Computed values

Calculations on Ca2PtO4 in Pbam with SCAN+rVV10 (remark: doubtful) yield a hole effective mass m_h* harmonically averaged over directions of 1.766 m0. Calculations on Sn4Se5 in I4/m with DFT (r2SCAN) yield a volume per atom of 27.6 Å3/atom. With revTPSS, we obtain for TiAl3Ir4Co16 in P-43m (remark: doubtful: it includes the strain energy of another functional's geometry) an enthalpy of mixing ΔH_mix from the F-43m end members TiIrCo4 and AlIrCo4 of -0.085 meV/atom. With hybrid DFT (HSE06), we obtain for Na substituting for Pb in lead dioxide in Pnma (1-in-8 replacement) (remark: doubtful: the cell isn't fully relaxed) a substitution energy E_sub of 5.89 eV. With HISS, we obtain for a Ge2STe(010) slab in P2_1/m (8.0 Å thin film) a calculated bandgap of 1.11 eV. Calculations on a KCuTe(11-20) slab in P-6m2 (11.0 Å thin film) with HLE16 yield an ionization potential of 4.95 eV. With DFT (r2SCAN), we obtain for the (110) surface of V4Cr5 in I4/mmm (18.3 Å film) a DOS within ~0.2 eV of E_F of 0.826 states/eV per atom. Calculations on a Nb2Co7(001) slab in C2/m (17.5 Å thin film) with hybrid DFT (HSE06) (remark: doubtful: the cells may be in different spin or electronic states, so their differences needn't come from the stated change) yield an electron work function of 4.67 eV. Calculations on Ir substituting for Rh in MgZrRh in Pnma (1-in-8 replacement) with DFT (PBEsol) yield a DOS within ~0.4 eV of E_F of 0.601 states/eV per atom. With r²SCAN+D3(BJ), we obtain for a neutral missing Se atom (site 2 of 2) in In3TeSeS in P3m1 (periodic cell with 36 atoms) a mean outward relaxation of the nearest neighbours around the defect of -0.397 Å and a displacement d_max of the most displaced host atom of 0.398 Å. Calculations on a neutral missing Ge atom in BaPd2Ge in P6_3/mmc (32 atoms per supercell, pure elements as reference) with PET-OMat-S (machine-learned potential) yield a formation energy E_f of 2.21 eV. Calculations on a CdZnTe2(010) slab in Pmc2_1 (7.7 Å thin film) with GW (G0W0@r²SCAN) yield a calculated bandgap of 3.17 eV. Calculations on Ti6TaIn5 in Cmmm with hybrid DFT (HSE06) (remark: doubtful: it includes the strain energy of another functional's geometry) yield a heat of formation of -0.15 eV per atom. Calculations on neutral antisite Mn on the As sublattice in Sc3Zr3MnAs2 in P31m (27 atoms per supercell, pure elements as reference) with hybrid DFT (HSE06) (remark: doubtful: it includes the strain energy of another functional's geometry) yield a formation energy E_f of 1.15 eV. With DD-PBE0, we obtain for Hf substituting for V in MnBiVO5 in P1 (1 in 4) a calculated maximum gap around the Fermi energy of 2.545 eV, a calculated ε(lowest unoccupied) − ε(highest occupied) of 2.545 eV, a net magnetic moment of the simulation cell (spin only) of 1 Bohr magnetons and a largest local spin magnetic moment μ_spin of 4.344 Bohr magnetons. In the lab, undoped MnBiVO5 (P-1) shows a band gap of 1.8 eV (powder, diffuse reflectance). Calculations on MgBe2P2 in P-3m1 with hybrid DFT (HSE06) yield a unit-cell parameter a of 3.634 Å, a c-axis lattice parameter of 6.199 Å, a volumetric mass density of 2.443 g/cm^3, a mean nearest-neighbor separation of 2.293 Å and a shortest nearest-neighbor distance of 2.198 Å. When MgBe2P2 (P-3m1) is measured, a = 3.65, c = 6.222 Å (Guinier X-ray powder diffraction). With SOGGA, we obtain for Sn substituting for Sb (site 1 of 2) in In6NPSb4 in Pmm2 (1 in 8) (remark: doubtful: it includes the strain energy of another functional's geometry) a substitution energy E_sub of 0.48 eV. Calculations on a tungsten dioxide(110) slab in Fm-3m (13.8 Å thin film) with DFT (PBEsol) yield a DOS within ~0.2 eV of E_F of 0.646 states/eV per atom. With LAK, we obtain for W3MoSi8 in Cmmm a DOS within ~0.4 eV of E_F of 0.094 states/eV per atom. Calculations on Pt2GeSi in Pmc2_1 with rev-vdW-DF2 yield a DOS within ~0.4 eV of E_F of 0.266 states/eV per atom. Calculations on In substituting for Bi (next to 8 Bi and 4 Sr) in SrCaBi6 in P4/mmm (1 in 24) with AM05 (remark: doubtful) yield a DOS within ~0.4 eV of E_F of 0.513 states/eV per atom. With DFT (LDA), we obtain for the (110) surface of Cu7Al3 in C2/m (7.1 Å film) (remark: doubtful: the cells may differ in a second way, such as a distortion that only some of them made, so their differences needn't come from the stated change) an electron work function of 4.75 eV. Calculations on a CaHg2(11-20) slab in P6/mmm (12.2 Å thin film) with HSEsol (remark: doubtful) yield a DOS within ~0.2 eV of E_F of 0.507 states/eV per atom. Calculations on neutral antisite Ce on the Co sublattice (10-fold site) in Ce2Fe12Co5 in R-3m (38 atoms per supercell, pure elements as reference) with MACE-MPA-0 (machine-learned potential) yield a formation energy E_f of 1.90 eV.